Simulation summary

Crystal & Space group & Case & Theory & Remark & Result & lab value \\
\hline
TaNbAs2 & Imm2 & -0.5% biaxial strain in the (001) plane & DFT-PBEsol & - & lowest Γ-point phonon frequency excluding acoustic modes (imaginary reported as negative) 134.3 1/cm & - \\
Sr₂CrZn₄Ge & Cmcm & - & DFT-PBE & - & atomic volume 22.2 Å3/atom & - \\
LaTiFe4Si4 & C2/m & +3% uniaxial strain along [010] & DFT-PBE & - & N(E) within ~0.2 eV of E_F 0.869 states/eV per atom; elastic strain energy 5.580 meV/atom; applied uniaxial stress (σ > 0 for tension) 4.532 GPa & - \\
Ge₃Si₁₃ & Cm & uniaxial strain ε = +2% along [100] & GFN1-xTB (tight binding) & - & atomic volume 22.6 Å3/atom & - \\
Sr₂TiNbS₆ & P4/mmm & - & DFT-PBE & - & ρ_calc 3.775 g/cm3; average nearest-neighbor distance 2.582 Å; lattice parameter a 4.817 Å; c-axis length 9.638 Å; average distance from the S site to its 2 nearest neighbors 2.409 Å & - \\
cubic potassium antimonide & - & - & GW (G₀W₀@PBEsol) & - & theoretical energy gap 1.56 eV & band gap 1.4 eV (cubic, p-type) \\
YCuOS & Pmm2 & - & DFT-r2SCAN & - & theoretical energy gap 0.18 eV & - \\
CuRu₂P₂I₂ & F-43m & uniaxial strain ε = -1% along [111] & DFT-PBE & - & atomic volume 21.3 Å3/atom & - \\
InAl₂P₃ & P3m1 & uniaxially strained by +2% along [1-100], zero transverse strain & DFT-PBE & - & average nearest-neighbor distance 2.417 Å; min. Al–1NN distance 2.375 Å; longest Al bond length in the first coordination shell 2.457 Å & - \\
GeSi₇C₈ & R3m & +1.6% (0001) biaxial strain, out-of-plane dimension fixed & DFT-r2SCAN & - & effective mass of electrons 0.44 mₑ & - \\
HfTiN₂ & P4/mmm & (100) biaxial strain, ε = -1% & revPBE & - & theoretical energy gap 0.00 eV & - \\
monoclinic cesium dihydrogen phosphate & P2₁/m & - & DFT-HSE06 & - & theoretical energy gap 7.08 eV & - \\
ScMn₂AlAs & I4mm & - & DFT-r2SCAN & - & magnetization M 0.96 μB per atom & - \\
MnCo₂Ni & Pmm2 & - & DFT-PBE & - & N(E) within ~0.2 eV of E_F 1.490 states/eV per atom; mean Fermi speed 1.854 10⁵ m/s; spin polarisation in the vicinity of the Fermi level 13.15 %; highest spin magnetic moment among all atomic sites 2.441 μ_B & - \\
ZrSnSe₃Te & - & freestanding sheet, +3% in-plane biaxial strain & DFT (LDA) & doubtful & electron work function 5.81 eV & - \\
Sc₄AlN₅ & I4/mmm & uniaxial strain ε = +1% along [100] & DFT-PBE & - & c-axis length 22.02 Å; ρ_calc 4.159 g/cm3; average nearest-neighbor distance 2.150 Å; min. Al–1NN distance 2.070 Å; longest Al bond length in the first coordination shell 2.241 Å; mean strain normal to the load axis -0.175 % & - \\
SnGe₃HfSiAs₈ & Pm & - & PET-OMAD-S (machine-learned potential) & - & atomic volume 25.4 Å3/atom & - \\
Zn₃S₂Te & I-4m2 & - & r²SCAN+D3(BJ) & - & theoretical minimum direct energy gap 1.724 eV & - \\
wurtzite zinc sulfide & P6₃mc & - & DFT-PBEsol & - & effective mass of electrons 0.17 mₑ & electron mass 0.28 m_e (experimental value quoted from Madelung's 1992 compilation) \\
ZnSnO₂ & P4/nmm & - & DFT-HSE06 & doubtful: the step to a band edge, which was taken from another method's bands, may not hold here & theoretical energy gap 1.11 eV & - \\
InN (indium nitride) & P6₃/mmc & - & rSCAN & doubtful: it includes the strain energy of another functional's geometry & ΔE relative to the WZ phase 366.1 meV/atom & - \\
WMoS4 & P-6m2 & +2% uniaxial strain along [1-100], other dimensions held & PBE+D3(BJ) & - & lowest Γ-point phonon frequency excluding acoustic modes (imaginary reported as negative) 32.32 1/cm; ε_∞ (isotropic average) 12.24; isotropically averaged refractive index n(λ → ∞) 3.499 & - \\
Cd4SSeTe2 & Pm & at 1.5 GPa & PBE+D3 & - & theoretical minimum direct energy gap 0.408 eV & - \\
matlockite-type SrFBr & P4/nmm & applied [001]–[110] shear of +5.4% & DFT (LDA) & - & theoretical minimum direct energy gap 5.135 eV & - \\